{"formula": "TiMoN2", "sg": "Pmm2", "xc": "GGA-PBE", "mean atomic volume [Å³ per atom]": 10}
{"formula": "wurtzite ZnSe", "sg": "P63mc", "xc": "GGA-PBEsol", "mean atomic volume [Å³ per atom]": 22, "experimental value": "volume 22.39 Å³/atom (diffraction)"}
{"formula": "Ni3Cu3Sn2", "sg": "Pmm2", "case": "-1% biaxial strain in the (001) plane", "xc": "MACE-MPA-0 (machine-learned potential)", "mean atomic volume [Å³ per atom]": 13}
{"formula": "CaMnGa3", "sg": "P4/mmm", "xc": "GGA-PBE", "mean atomic volume [Å³ per atom]": 19}
{"formula": "vacancy-ordered double perovskite cesium hexaiodoplatinate", "xc": "WC", "mean atomic volume [Å³ per atom]": 38, "experimental value": "volume 38.59 Å³/atom (diffraction)"}
{"formula": "α-cristobalite SiO2", "sg": "P41212", "xc": "GGA-PBEsol", "mean atomic volume [Å³ per atom]": 13, "experimental value": "volume 14.35 Å³/atom (diffraction)"}
{"formula": "CdZnSe2", "sg": "P3m1", "xc": "PET-OMAD-S (machine-learned potential)", "mean atomic volume [Å³ per atom]": 25}
{"formula": "FeAsS", "sg": "P21/c", "case": "-2% biaxial strain in the (100) plane", "xc": "PET-OMat-S (machine-learned potential)", "mean atomic volume [Å³ per atom]": 14, "experimental value": "unstrained FeAsS (P21/c): volume 14.62 Å³/atom (diffraction)"}
{"formula": "zinc-blende TaN", "sg": "F-43m", "xc": "optB86b-vdW", "mean atomic volume [Å³ per atom]": 13, "experimental value": "TaN (P6/mmm): volume 11.31 Å³/atom (diffraction)"}
{"formula": "Na3HfF8", "sg": "Cmcm", "xc": "GGA-PBE", "mean atomic volume [Å³ per atom]": 16}
{"formula": "Gd2Pt2In", "sg": "Pbam", "xc": "PBE+U", "mean atomic volume [Å³ per atom]": 23}
{"formula": "ordered Sn0.625Si0.375", "sg": "P3m1", "case": "-1.5% biaxial strain parallel to (0001)", "xc": "PW91", "mean atomic volume [Å³ per atom]": 30}
{"formula": "GaAlSe3", "sg": "R-3c", "xc": "MACE-MPA-0 (machine-learned potential)", "mean atomic volume [Å³ per atom]": 23}
{"formula": "FeCo3", "sg": "P4/mmm", "xc": "WC", "mean atomic volume [Å³ per atom]": 11}
{"formula": "Ga4Al2P5As", "sg": "Cm", "case": "+1% biaxial strain parallel to (001)", "xc": "GGA-PBEsol", "mean atomic volume [Å³ per atom]": 21}
{"formula": "PbGa4", "sg": "P4/nbm", "xc": "GGA-PBEsol", "mean atomic volume [Å³ per atom]": 21}
{"formula": "Fe2PtNi9", "sg": "Cmmm", "case": "under uniaxial strain of -0.8% in the [100] direction", "xc": "EAM (force field)", "mean atomic volume [Å³ per atom]": 11}
{"formula": "ordered InP0.5As0.5", "sg": "P3m1", "xc": "GFN1-xTB (tight binding)", "mean atomic volume [Å³ per atom]": 27}
{"formula": "FeCoNi", "sg": "I4mm", "xc": "MEAM (force field)", "mean atomic volume [Å³ per atom]": 11}
{"formula": "body-centered tetragonal zinc(II) oxide", "case": "at a pressure of 4.5 GPa", "xc": "GGA-PBEsol", "mean atomic volume [Å³ per atom]": 12, "experimental value": "ZnO (P63mc) at ambient pressure: volume 11.90 Å³/atom (293 K, diffraction)"}
{"formula": "hafnium mononitride", "sg": "P6_3/mmc", "xc": "GGA-PBEsol", "mean atomic volume [Å³ per atom]": 11, "experimental value": "HfN (Fm-3m): volume 11.53 Å³/atom (diffraction)"}
{"formula": "ScB7N8", "sg": "Cm", "case": "under uniaxial strain of +2% in the [010] direction", "xc": "SevenNet-0+D3(BJ) (machine-learned potential)", "mean atomic volume [Å³ per atom]": 9}
{"formula": "SrHf3O6", "sg": "P4/mmm", "xc": "GGA-PBEsol", "mean atomic volume [Å³ per atom]": 13}
{"formula": "PbCd4Se5", "sg": "Imm2", "case": "+1.5% biaxial strain in the (010) plane", "xc": "PET-OMAD-S (machine-learned potential)", "mean atomic volume [Å³ per atom]": 30}